First-principles data

Ti3CN2 (C2/c) by DFT-LDA (remark: doubtful: it includes the strain energy of another functional's geometry) → formation energy -1.8 eV per atom
Fe2Ge3 (#116) by DFT-LDA → formation energy -0.3 eV per atom
TiBaCs2S4 (#164) by GGA-PBE → formation energy -1.2 eV per atom
ZnMnTe2 (#160) by DFT-LDA (remark: not the ground state) → formation energy -0.1 eV per atom
SnZnO2 (#99) by vdW-DF-cx → formation energy -1.2 eV per atom
Li3AlN2 (I41/amd) by PET-OMat-S+D3(BJ) (machine-learned potential) → formation energy -0.6 eV per atom [observed: Li3AlN2 (Ia-3): formation enthalpy -568 kJ/mol (298 K, calorimetry)]
SnCoTb (#62) by GGA-PBE → formation energy -0.5 eV per atom
KLaHf2O6 (Amm2), started as Cm by GGA-PBE → formation energy -3.3 eV per atom